Calculated properties

compound & symmetry & case & method & result & experiment \\
\hline
Cd2HgS2Te & I-4m2 & (100) surface, 4.3 Å film & HSE06 & calculated lowest direct band-gap energy E_dir 1.982 eV & - \\
hexagonal SrCuAs (strontium copper arsenide) & P-6m2 & (11-20) face, 4.2 Å thick film & HSE06 & calculated lowest direct band-gap energy E_dir 0.910 eV & - \\
orthorhombic BeZnSe2 (beryllium zinc selenide) & Pmn2_1 & (010) face, 7.6 Å thick film & HSEsol & calculated lowest direct band-gap energy E_dir 3.525 eV & - \\
CaMgGe & Pnma & (001) surface, 8.3 Å film & HSE06 & calculated lowest direct band-gap energy E_dir 0.322 eV & - \\
monoclinic BiGaSe3 (bismuth gallium selenide) & P2_1/m & (010) face, 3.9 Å thick film & HSE06 & calculated lowest direct band-gap energy E_dir 2.955 eV & - \\
BeZn4S5 & I-4m2 & (100) surface, 3.7 Å film & HSE06 & calculated lowest direct band-gap energy E_dir 4.076 eV & - \\
RuPS & P21/c & - & rev-vdW-DF2 & calculated lowest direct band-gap energy E_dir 1.180 eV & - \\
rhombohedral Mg2Zn3STe4(11-20) surface & R3m & 6.4 Å thick film & HSEsol & calculated lowest direct band-gap energy E_dir 2.793 eV & - \\
Lu2Ge2O7 & C2/m & (110) surface, 16.1 Å film & r2SCAN & calculated lowest direct band-gap energy E_dir 4.158 eV & - \\
hexagonal AuCoS2 (gold cobalt sulfide) & P6_3/mmc & (11-20) face, 5.0 Å thick film & HSEsol & calculated lowest direct band-gap energy E_dir 0.676 eV & - \\
γ-InSe & R3m & two-dimensional structure, N = 3 layers & HSE06+D3 & calculated lowest direct band-gap energy E_dir 1.589 eV; hole conductivity effective mass (directional harmonic mean) 5.709 m0 & bulk InSe (rhombohedral, R3m): smallest direct gap = 1.35 eV \\
trigonal InSbSe3 & P3m1 & two-dimensional structure, N = 3 layers & HLE17 & calculated lowest direct band-gap energy E_dir 0.676 eV & bulk InSbSe3 (Pnma): band gap = 0.92 eV (optical measurement) \\